First-principles data

r2SCAN run on Tl4HgI4Br2 (P4/mnc) finished: formation energy = -0.73 eV per atom
r2SCAN run on orthorhombic IrPY (No. 62) finished: formation energy = -1.23 eV per atom
r2SCAN run on Zr3Ni (Cmcm) finished: formation energy = -0.22 eV per atom
r2SCAN run on rhombohedral Ir2Y3 (No. 148) finished: formation energy = -0.82 eV per atom
r2SCAN run on rhombohedral O6ReSb (No. 148) finished: formation energy = -1.50 eV per atom
PBE run on trigonal H2NY2 (No. 164) finished: formation energy = -1.10 eV per atom
r2SCAN+rVV10 run on tetragonal I5KSn2 (No. 140) finished: formation energy = -0.81 eV per atom
r2SCAN run on tetragonal GeKPd (No. 129) finished: formation energy = -0.38 eV per atom
r2SCAN run on Li2SiB2O6 (Fdd2) finished: formation energy = -2.66 eV per atom
r2SCAN run on orthorhombic C4Ca3Li (No. 71) finished: formation energy = -0.10 eV per atom
r2SCAN+rVV10 run on rhombohedral IInTe (No. 160) finished: formation energy = -0.51 eV per atom
r2SCAN run on Ba2IrAl (R3m) finished: formation energy = -0.43 eV per atom
r2SCAN run on rhombohedral AsP2RbZn4 (No. 166) finished: formation energy = -0.39 eV per atom
r2SCAN run on hexagonal Cr2N3Nb (No. 187) finished: formation energy = -1.01 eV per atom
r2SCAN run on tetragonal CeIrN (No. 131) finished: formation energy = -0.96 eV per atom
r2SCAN+rVV10 run on monoclinic Bi2Pd3Se2 (No. 12) finished: formation energy = -0.38 eV per atom
r2SCAN run on SrCdIn (Pnma) finished: formation energy = -0.52 eV per atom
r2SCAN+rVV10 run on tetragonal HgMgNa2Sn2 (No. 123) finished: formation energy = -0.21 eV per atom
r2SCAN run on tetragonal As2BaLi2 (No. 139) finished: formation energy = -1.03 eV per atom
r2SCAN run on rhombohedral PbSe4Ta2 (No. 160) finished: formation energy = -0.84 eV per atom
r2SCAN+rVV10 run on monoclinic Hg4S6Si (No. 9) finished: formation energy = -0.37 eV per atom
r2SCAN+rVV10 run on cubic Cu2InLa (No. 225) finished: formation energy = -0.29 eV per atom
r2SCAN+D4 run on 3R-tungsten disulfide finished: formation energy = -0.92 eV per atom [measured: WS2 (P63/mmc): formation enthalpy -0.8962 eV/atom (thermochemical tables)]
LDA run on tetragonal HRhV3 (No. 131) finished: formation energy = -0.31 eV per atom